First-principles data

ordered Sr<sub>2</sub>ZnSb<sub>0.5</sub>As<sub>0.5</sub>Bi (Cm) by hybrid DFT (HSE06) → theoretical smallest direct gap 0.752 eV
magnesium metastannate (P2<sub>1</sub>/m) by QSGW → theoretical smallest direct gap 5.207 eV
Na<sub>2</sub>Au<sub>2</sub>SnPbO<sub>4</sub> (C2), fixed Ag<sub>2</sub>Au<sub>2</sub>SnPbO<sub>4</sub> cell by hybrid DFT (HSE06) → theoretical smallest direct gap 2.258 eV
Ga7P6As (R3m) by MGGAC → theoretical smallest direct gap 2.388 eV
Ti<sub>3</sub>GeO<sub>8</sub> (Pmmm) by GW (G₀W₀@r2SCAN) → theoretical smallest direct gap 2.975 eV
Cs<sub>2</sub>FCl (R-3m) by PBEsol+D3 → theoretical smallest direct gap 5.034 eV
MgZnO2 (P4/mmm), +3% uniaxial strain along [110], other dimensions held by BEEF-vdW → theoretical smallest direct gap 2.333 eV [experimental value: MgZnO2 (alloy, P63mc): band gap 4.5 eV (film)]
Rb<sub>2</sub>AgNbO<sub>4</sub> (I-42m), fixed Rb<sub>2</sub>KNbO<sub>4</sub> cell by TM → theoretical smallest direct gap 1.981 eV